| formula | symmetry | case | theory | result | experimental value |
|---|---|---|---|---|---|
| rhombohedral ZnIn2Se4 | R3m, no. 160 | +3% biaxial strain in the (0001) plane, other dimensions held | HSE06+D3 | calculated minimum direct band gap 0.663 eV; total energy per atom referenced to zero strain 16.96 meV/atom; average in-plane normal stress (+ tensile, − compressive) 3.383 GPa | unstrained ZnIn2Se4 (alloy, I-42m): smallest direct gap 1.82 eV |
| monoclinic Cd2Hg3ZnS6 | Cm, no. 8 | at 8 GPa | SOGGA11-X | calculated minimum direct band gap 3.336 eV | - |